Computed values

When Fe4NbY in F-43m is calculated with PBEsol, the volume is 14.0 Å³ per atom.
When strontium cerate in P3m1 is calculated with CHGNet 0.3.0 (machine-learned potential), the volume is 15.8 Å³ per atom.
We ran PET-MAD-S 1.6 (machine-learned potential) on CuPt-ordered Ga2AsSb in R3m (-1% uniaxial strain along [0001]) and found that its volume is 25.7 Å³ per atom.
When AlIn2AsSb2 in F222 (+3% biaxial strain in the (001) plane) is calculated with PBEsol, the volume is 24.9 Å³ per atom.
In the lab, PbTe (Fm-3m) shows a volume of 33.60 Å³/atom (diffraction). When rock-salt lead telluride is calculated with PBE, the volume is 35.9 Å³ per atom.
When SrCa2F6 in P-3m1 is calculated with PBE, the volume is 15.0 Å³ per atom.
Measurements on ScP (Fm-3m) find a volume of 18.74 Å³/atom (diffraction). We ran SevenNet-l3i5 (machine-learned potential) on rock-salt scandium phosphide and found that its volume is 18.8 Å³ per atom.
We ran SevenNet-l3i5 (machine-learned potential) on PdCo3Si8 in Cmmm and found that its volume is 13.5 Å³ per atom.
When Te2MoO9 in Cmmm is calculated with PW91, the volume is 15.0 Å³ per atom.
We ran PET-OMat-S (machine-learned potential) on Ni3Cu3Mn2 in P4mm and found that its volume is 11.8 Å³ per atom.
We ran PBEsol on Ni3Pt3Fe2 in P4mm and found that its volume is 12.6 Å³ per atom.
We ran PET-OMat-S (machine-learned potential) on RuFe3Si4 in R3 and found that its volume is 11.6 Å³ per atom.
Experiment gives unstrained Sb (R-3m) a volume of 30.14 Å³/atom (diffraction). We ran MS2 on gray antimony (Sb) (+0.5% uniaxial strain along [11-20]) and found that its volume is 29.4 Å³ per atom.
We ran RPBE on TiHfSr2O6 in P4/mmm and found that its volume is 13.5 Å³ per atom.
When BaMn2P2 in I4/mmm is calculated with PBEsol, the volume is 17.7 Å³ per atom.
We ran PBE on Ir2RuTiO8 in Pmmm (-1% biaxial strain in the (001) plane) and found that its volume is 10.6 Å³ per atom.
Measurements on VB2 (P6/mmm) find a volume of 7.82 Å³/atom (diffraction). We ran r²SCAN on AlB2-type VB2 in P6/mmm and found that its volume is 7.8 Å³ per atom.
We ran TPSS on ZnMgTe2 in P3m1 and found that its volume is 31.7 Å³ per atom.
When Al3Ti3C5 in P63/mmc (-1% biaxial strain in the (0001) plane) is calculated with PET-OMat-S (machine-learned potential), the volume is 10.6 Å³ per atom.
Experiment gives unstrained RbGeI3 (Pm-3m) a volume of 43.07 Å³/atom (diffraction). We ran PET-MAD-S 1.6 (machine-learned potential) on rhombohedral perovskite rubidium germanium iodide (+3% biaxial strain in the (10-10) plane) and found that its volume is 46.0 Å³ per atom.
As measured, Cs2SnI6 (Fm-3m) has a volume of 43.67 Å³/atom (293 K, diffraction). We ran PBE on cesium tin(IV) iodide double perovskite and found that its volume is 48.6 Å³ per atom.
When WCoIr in Imma is calculated with PBEsol, the volume is 13.4 Å³ per atom.
We ran MACE-MPA-0 (machine-learned potential) on Al3Cu3Rh2 in P-6m2 and found that its volume is 14.6 Å³ per atom.
When AgK5S3 in P-62m (-3% biaxial strain in the (0001) plane) is calculated with LDA, the volume is 27.9 Å³ per atom.